TiNb2MoN4 in P-6m2, (11-20) surface, 4.4 Å film by DFT-r2SCAN -> work function φ 3.46 eV
Al3InSb4 in P-43m by DFT-PBEsol -> mass per unit volume 4.640 g/cc, average nearest-neighbour interatomic distance 2.694 Å, lattice constant a 6.252 Å, mean separation ⟨d⟩ between aluminum and its 4 closest neighbors 2.680 Å, mean separation ⟨d⟩ between indium and its 4 closest neighbors 2.793 Å
orthorhombic ordered Sn0.5Ge0.5O2 (010) in Cmmm, 9.8 Å thick film by DFT-r2SCAN -> CBM depth below vacuum 6.12 eV
wurtzite indium monoantimonide (10-10), 12.0 Å thick film by DFT-r2SCAN -> computed bandgap energy 0.86 eV [lab value: bulk InSb (F-43m): band gap = 0.17 eV (298 K, direct)]
stishovite (silicon(IV) oxide) in P4_2/mnm, (001) surface, 4.0 Å thick film by PET-OMat-S (machine-learned potential) -> surface energy per unit area 2.80 J m-2 [lab value: SiO2 (amorphous): mean surface energy = 0.27 J/m² (surface enthalpy)]
rhombohedral ordered AlP0.5Sb0.5 (11-20) in R3m, 8.2 Å thick film by PW91 -> CBM depth below vacuum 4.10 eV
monoclinic ordered ZnS0.75Se0.25 (010) in Cm, 9.6 Å thick film by DFT-PBEsol -> ionization energy 6.01 eV
CuSnO2 in P4mm, sheet, 1 layer by MACE-MPA-0 (machine-learned potential) (remark: doubtful: it includes the strain energy of another functional's geometry) -> ΔHf -0.96 eV atom⁻¹
hexagonal tin monocarbide in P6_3mc, neutral C monovacancy (site 1 of 2), simulation box of 32 atoms by DFT-PBEsol -> max. atomic spin moment ms 0.002 μ_B
perovskite BaZrS3 in Pnma, (100) surface, 3.5 Å film by DFT-PBEsol -> ionization energy 4.79 eV
tetragonal HfSnO4 (110) in I4_1md, 7.2 Å thick film by DFT-PBEsol -> ionization energy 7.78 eV
β-indium(II) selenide, free-standing 2D crystal, 1 monolayer by HSE06@PBE -> computed minimum direct band gap 2.341 eV [lab value: bulk InSe (P63/mmc): band gap = 1.34 eV (12 K, photoluminescence)]
MgScGaO4 in R3m, (11-20) surface, 8.2 Å film by DFT-HSE06 (remark: doubtful: the cells may differ in a second way, such as a distortion that only some of them made, so their differences needn't come from the stated change) -> ionization energy 6.69 eV
trigonal Hf2TiS3Se3 in P3m1, As substitutional on S (site 3 of 3), x_As = 8.33% by PBE+D3(BJ) -> lattice constant a 3.592 Å, c-axis lattice parameter 17.46 Å, mean dopant–neighbour distance over the 3 closest atoms 2.533 Å, ΔV_atom/V_atom -0.047 %
orthorhombic RhCuAg2 in Cmmm by DFT-PBEsol -> mean separation ⟨d⟩ between silver and its 12 closest neighbors 2.741 Å
tetragonal TiHfCN in P4/mmm, Nb substitutional on Ti, substituted fraction x = 1/8 by DFT-PBE -> lattice constant a 3.140 Å, c-axis lattice parameter 4.510 Å, mean dopant–neighbour distance over the 6 closest atoms 2.257 Å, ΔV_atom/V_atom 0.506 %
tetragonal SrCaPBr in P4/mmm by DFT-PBE (remark: doubtful) -> second-order elastic constant C44 17.17 GPa, Poisson's ratio (Voigt–Reuss–Hill average) 0.248, longitudinal wave speed cL in a polycrystal 4.625 km/s, vt (polycrystal) 2.679 km/s, Debye characteristic temperature from elastic data 289.1 K
SbVSe4, free-standing 2D crystal by DFT-PBEsol -> work function φ 5.25 eV
rutile GeO2 in P42/mnm, (100) surface, 6.6 Å film by DFT-r2SCAN -> surface energy per unit area 1.18 J m-2
Hf5C2N3 in R-3m by DFT-PBE -> density of states within about 0.4 eV of the Fermi energy 0.237 states/eV per atom
MgZn3O4 in Amm2, neutral Zn vacancy (site 1 of 2), 32-atom cell by DFT-PBEsol (remark: doubtful: the moment doesn't fit the electron count, so bands are partly filled on this k-mesh) -> net spin magnetisation per cell 1.882 μ_B, max. atomic spin moment ms 0.284 μ_B
S in P3121, Bi substituting for S, 1 in 27 by PBEsol+D3 -> computed largest Eg near the Fermi energy 0.884 eV, computed E_gap (HOMO-LUMO) 0.714 eV [lab value: undoped S (Fddd): band gap = 2.6 eV (300 K)]
elemental rhodium, (11-20) thin film, ≈8-Å-thick layer by DFT-PBEsol -> density of states within about 0.2 eV of the Fermi energy 1.631 states/eV per atom
Ti2TaNbRu4 in R-3m, neutral Ti-on-Nb antisite, 32-atom cell, from the pure elements by DFT-PBEsol -> formation enthalpy -1.27 eV
monoclinic ZnSnPAs (010) in Cc, 12.3 Å thick film by DFT-PBE -> CBM depth below vacuum 4.44 eV
Ag3Sn, (100) film, about 7 Å thick, with Ni for the outermost Ag by DFT (LDA) -> work function φ 4.78 eV
calcite-type TiBO3 in R-3c by DFT-PBE -> mass per unit volume 3.704 g/cc, average nearest-neighbour interatomic distance 1.527 Å, lattice constant a 4.702 Å, c-axis lattice parameter 14.99 Å, mean separation ⟨d⟩ between titanium and its 6 closest neighbors 2.080 Å [lab value: a = 4.672, c = 14.949 Å (diffraction)]
trigonal ordered CsCd0.5Hg0.5Br3 in P-3m1 by DFT-PBEsol -> effective mass of electrons 0.44 m_0
trigonal In8Ga4PNSb10 in P3m1 by PBE0+D3(BJ)-ATM -> computed bandgap energy 0.00 eV
Sc2In2GaN5 in R3m, O substituting for N (next to 3 In and 3 Sc), 1 in 20 by DFT-PBE (remark: doubtful: it includes the strain energy of another functional's geometry) -> ΔE_sub -2.47 eV
tetragonal Tc2Al in I4/mmm, neutral interstitial H, simulation box of 27 atoms by AM05 -> density of states within about 0.4 eV of the Fermi energy 0.455 states/eV per atom
wurtzite AlN in P63mc, neutral N vacancy, 48-atom cell by DFT-PBEsol -> mean outward relaxation of the nearest neighbours around the defect -0.018 Å, largest displacement of a host atom 0.083 Å